Computed values

AgHgF6 [#2] by DFT (r2SCAN) => elastic shear modulus 9 GPa, Young modulus 23 GPa
YCo5 [P6/mmm] by DFT (r2SCAN) => V/N 13.8 Å^3/atom [experiment: volume = 13.88 Å³/atom (diffraction)]
CaNbO4 [P-1], (110) surface by DFT (r2SCAN) => IP 6.17 eV
Ba2ScIrO6 [#225] by Meep, on r²SCAN => wire grid polarizer contrast ratio at 248 nm 13.7 dB, wire-grid transmission for the passed polarisation at 248 nm 63 %
MgPdAl [#74] by r²SCAN+rVV10 => K0 111 GPa
CaTiGeO5 [#15] by hybrid DFT (HSE06) => calculated smallest direct gap 4.60 eV, calculated band gap including spin-orbit coupling 4.52 eV, mass density 4.12 g cm⁻³, energy relative to competing phases -21 meV atom⁻¹
PbGe3 [#115] by DFT (r2SCAN) => mass density 6.51 g cm⁻³, energy relative to competing phases 174 meV atom⁻¹, cohesive energy 3.44 eV per atom, density of states at the Fermi energy 0.08 per eV per atom
In6Se7 [P21/m], (001) surface by r²SCAN+rVV10 => surface energy γ 0.34 J m⁻²